r²SCAN predicts that Na2SO3 (space group P-3) has an average volume per atom of 13.0 A^3/atom. In experiments on it, the volume is 13.10 Å³/atom (diffraction). RPBE predicts that AlB2-type MgB2 (space group P6/mmm, no. 191) has a B_0 of 142 GPa. When it is measured, the bulk modulus is 143.9 GPa (ceramic, resonant ultrasound spectroscopy). r²SCAN+D3 predicts that antifluorite Be2B has an a-axis lattice constant of 4.542 Å. When it is measured, a = 4.663 Å (anti-fluorite, 298 K). r²SCAN+rVV10 gives enargite-type Cu3PS4 an E_coh of 3.91 eV atom⁻¹. optB86b-vdW gives ZnHoCsTe3 (space group Cmcm, no. 63) (remark: 4f levels left out) a theoretical E_gap of 1.31 eV. In experiments on ZnHoCsTe3 (Cmcm), the band gap is 2.12 eV (orthorhombic, approximate). BLYP predicts that B4C (space group Cm, no. 8) has an a-axis lattice constant of 8.816 Å, a length of lattice vector b of 5.641 Å, a c lattice constant of 5.093 Å and a β of 118.94 deg. rev-vdW-DF2 predicts that Eu3S4 (space group I-43d, no. 220) has a local spin moment on Eu of 6.43 μB. LDA predicts that hercynite (Al2FeO4) has an average volume per atom of 9.3 A^3/atom. In the lab, it shows a volume of 9.69 Å³/atom (diffraction). vdW-DF-cx predicts that rocksalt NaF (space group Fm-3m, no. 225) has an average volume per atom of 12.9 A^3/atom. Measurements on it find a volume of 12.44 Å³/atom (303 K, diffraction). LAK gives CdCl2-type MnCl2 an average volume per atom of 23.5 A^3/atom. r²SCANh gives fergusonite NbLaO4 (space group C2/c, no. 15) a theoretical lowest direct bandgap of 5.27 eV. In experiments on it, the optical gap is 4.35 eV (from a fit that allows for excitons, at an unstated temperature, by diffuse reflectance, on a powder). BLYP gives nichromite (Cr2NiO4) an a-axis lattice constant of 8.430 Å. Experimentally, it has a = 8.317 Å (spinel, X-ray diffraction).